{"compound": "hexagonal molybdenum phosphide", "system": "under uniaxial strain of -0.8% in the [11-20] direction", "method": "LDA+SOC", "density of states within about 0.2 eV of the Fermi level [states/eV per atom]": 0.403, "mean Fermi velocity [10⁵ m/s]": 6.022}
{"compound": "half-Heusler PdScSb", "method": "DFT-PBE", "volume [Å³/atom]": 21.6}
{"compound": "In3GaAl2P6", "space_group": "P3m1", "system": "+3.38% shear strain between [11-20] and [0001]", "method": "DFT (LDA)", "calculated smallest direct gap [eV]": 0.729}
{"compound": "PdTa2S2Se4", "space_group": "C2/m", "method": "PBE+D3(BJ)", "lattice constant a [Å]": 12.06, "lattice constant b [Å]": 3.315, "lattice constant c [Å]": 10.40, "density [g/cm³]": 7.621, "mean distance to the nearest neighbour [Å]": 2.468, "β of the conventional cell [°]": 117.2}
{"compound": "half-Heusler titanium cobalt antimonide", "space_group": "F-43m, no. 216", "system": "(111) plane strained biaxially by -1.2%", "method": "DFT-PBE", "lowest optical phonon at the zone centre (negative if imaginary) [cm⁻¹]": 231.0, "mean electronic relative permittivity": 20.21, "long-wavelength refractive index (mean over directions)": 4.495}
{"compound": "Fe7Co", "space_group": "P2/m", "system": "-3% uniaxial strain along [010]", "method": "DFT-PBEsol", "magnetic moment [μB/atom]": 2.18}
{"compound": "monoclinic Ti2NiAgF11", "space_group": "C2/m, no. 12", "method": "PBE+U", "formation energy [eV/atom]": -3.09}
{"compound": "monoclinic ordered Mg0.375Zn0.625O", "space_group": "Pm, no. 6", "system": "under uniaxial strain of +1% in the [001] direction", "method": "DFT (LDA)", "calculated smallest direct gap [eV]": 1.552}
{"compound": "trigonal ordered Ga0.5Al0.5N", "space_group": "P3m1, no. 156", "system": "(0001) plane strained biaxially by -1.5%", "method": "PBE+D3(BJ)", "electron effective mass [m_e]": 0.27}
{"compound": "trigonal ordered Ge0.25Si0.75", "space_group": "P3m1, no. 156", "system": "(0001) plane strained biaxially by +1.5%", "observed": "Ge0.25Si0.75 (diamond-type random alloy, Fd-3m): highest zone-centre phonon 502 cm⁻¹ (film, 300 K, Raman scattering)", "method": "DFT-PBE", "remark": "without LO-TO splitting", "highest zone-center phonon [cm-1]": 464}
{"compound": "rhombohedral AlBN2", "space_group": "R3m, no. 160", "method": "DFT-PBEsol", "electron effective mass [m_e]": 0.42}
{"compound": "rhombohedral ordered Zr0.2Ti0.8N", "space_group": "R-3m, no. 166", "method": "PET-OMAD-S (machine-learned potential)", "lowest optical phonon at the zone centre (negative if imaginary) [cm⁻¹]": 125.4}
{"compound": "hexagonal ZrSiC2", "space_group": "P63mc, no. 186", "method": "DFT-PBE", "volume [Å³/atom]": 13.5}
{"compound": "orthorhombic Al2Ga", "space_group": "Immm, no. 71", "method": "DFT (LDA)", "density of states within about 0.2 eV of the Fermi level [states/eV per atom]": 0.403, "mean Fermi velocity [10⁵ m/s]": 13.17}
{"compound": "trigonal Mo2Ni", "space_group": "P-3m1, no. 164", "system": "using the NiAl2 cell parameters", "method": "DFT (r2SCAN)", "calculated band gap [eV]": 0.00}
{"compound": "SnGeO4", "system": "sheet, -1.6% uniaxial strain along a shortest lattice vector", "method": "DFT-PBEsol", "ionization potential [eV]": 8.56}
{"compound": "WSeTe", "space_group": "P-3m1", "system": "P-3m1 order with 10% unlike pairs", "method": "PET-OMat-S+D3(BJ) (machine-learned potential)", "energy relative to the P63mc order [meV/atom]": 3.682}
{"compound": "Pd2GeSi", "space_group": "P21/m", "method": "DFT-PBEsol", "density [g/cm³]": 8.543, "mean distance to the nearest neighbour [Å]": 2.451, "lattice constant a [Å]": 5.629, "lattice constant b [Å]": 3.509, "lattice constant c [Å]": 6.170, "β of the conventional cell [°]": 90.00}
{"compound": "tetragonal yttrium tantalate", "space_group": "I-4m2, no. 119", "system": "(001) plane strained biaxially by +0.8%", "observed": "YTaO4 (phase not stated): optical gap 5.1 eV (undoped, absorption and luminescence spectra)", "method": "DFT-PBEsol", "calculated band gap [eV]": 2.47}
{"compound": "trigonal Cd6S5Se", "space_group": "P3m1, no. 156", "method": "DFT (LDA)", "remark": "doubtful: it includes the strain energy of another functional's geometry", "formation energy [eV/atom]": -0.64}
{"compound": "tetragonal Pb2Pd", "space_group": "I4/mcm, no. 140", "system": "under uniaxial strain of -3% in the [001] direction", "observed": "unstrained Pb2Pd (I4/mcm): a = 6.863, c = 5.84 Å (powder XRD)", "method": "DFT (r2SCAN)", "lattice constant a [Å]": 7.007, "lattice constant c [Å]": 5.729, "density [g/cm³]": 12.30, "mean distance to the nearest neighbour [Å]": 2.949, "shortest distance from Pb to its first shell of neighbours [Å]": 2.991, "longest distance from Pb to its first shell of neighbours [Å]": 3.714}
{"compound": "monoclinic Al4GeO8", "space_group": "C2/m, no. 12", "method": "DFT-PBEsol", "electron effective mass [m_e]": 0.41}
{"compound": "Sb2Se2Te", "system": "freestanding sheet", "method": "DFT (LDA)", "hole mass (harmonic mean over directions) [m_e]": 0.429}
{"compound": "NiAs-type PtSb", "space_group": "P63/mmc", "observed": "volume 20.10 Å³/atom (diffraction)", "method": "DFT (r2SCAN)", "volume [Å³/atom]": 20.9}
{"compound": "YSc2In2N5", "space_group": "Imm2", "system": "-1% biaxial strain in the (001) plane", "method": "hybrid DFT (HSE06)", "calculated band gap [eV]": 1.99}
{"compound": "Ir2CoNi5Si8", "space_group": "Pm", "system": "at 3 GPa", "method": "DFT-PBE", "longest distance from Co to its first shell of neighbours [Å]": 2.835, "change in volume [%]": -1.596}
{"compound": "Al2GeO4F2", "space_group": "Pnma", "method": "DFT (r2SCAN)", "formation energy [eV/atom]": -3.04}
{"compound": "rhombohedral GaBAsSb", "space_group": "R3m, no. 160", "method": "SevenNet-l3i5 (machine-learned potential)", "shear modulus (Hill average) [GPa]": 28.88, "Young's modulus (Hill average) [GPa]": 75.91, "elastic constant C11 [GPa]": 107.1, "elastic constant C12 [GPa]": 42.61, "elastic constant C13 [GPa]": 46.66, "elastic constant C33 [GPa]": 130.5}
{"compound": "triclinic potassium hexafluoronickelate(III)", "space_group": "P-1, no. 2", "method": "PBE+U", "largest spin moment on one atom [μB]": 2.330}
{"compound": "orthorhombic ZrSrSi2", "space_group": "Amm2, no. 38", "system": "under biaxial strain of +1% in the (001) plane, other dimensions fixed", "method": "DFT-PBEsol", "mean distance to the nearest neighbour [Å]": 2.681, "shortest distance from Zr to its first shell of neighbours [Å]": 2.823, "longest distance from Zr to its first shell of neighbours [Å]": 2.829}
{"compound": "trigonal Ni2PCl", "space_group": "P3m1, no. 156", "method": "MACE-MPA-0 (machine-learned potential)", "remark": "doubtful: it relaxed to a cell whose proportions differ from the given one's by over 8%", "volume [Å³/atom]": 16.9}
{"compound": "CaCu5-type lanthanum pentanickel", "space_group": "P6/mmm, no. 191", "system": "8 GPa", "method": "DFT (r2SCAN)", "remark": "doubtful", "magnetic moment [μB/atom]": 0.26}